Sr2CaInC (No. 123) | WC | DOS within ~0.2 eV of EF: 1.765 states/eV per atom
Mg2S3O (P21) | LDA | reciprocal of the direction-averaged inverse hole effective mass: 0.935 m0
CaBi (No. 194), -1.6% (0001) biaxial strain | r2SCAN+SOC (remark: doubtful) | elastic strain energy: 4.546 meV per atom
BaCdGe (P63/mmc) | PET-MAD-S 1.6 (machine-learned potential) | volume: 30.3 Å3/atom [expt.: volume = 29.99 Å³/atom (diffraction)]
LaLiSTe (No. 166), +0.75% (10-10) biaxial strain | SevenNet-0 (machine-learned potential) | elastic strain energy: 0.561 meV per atom | ⟨σ∥⟩ (tension positive): 0.430 GPa
Zr2C (No. 164), at the lattice parameters of Nb2C | PBEsol | DOS within ~0.2 eV of EF: 0.722 states/eV per atom | Fermi velocity averaged over the Fermi surface: 3.458 10⁵ m/s
Mn2CoGa (No. 216), (001) biaxial strain, ε∥ = +3.6%, ε⊥ = 0 | SevenNet-l3i5 (machine-learned potential) (remark: without LO-TO splitting) | maximum zone-center phonon frequency (no LO-TO splitting): 212 cm⁻¹
Pb4SSe2Te (No. 65) | r²SCAN | volume: 30.0 Å3/atom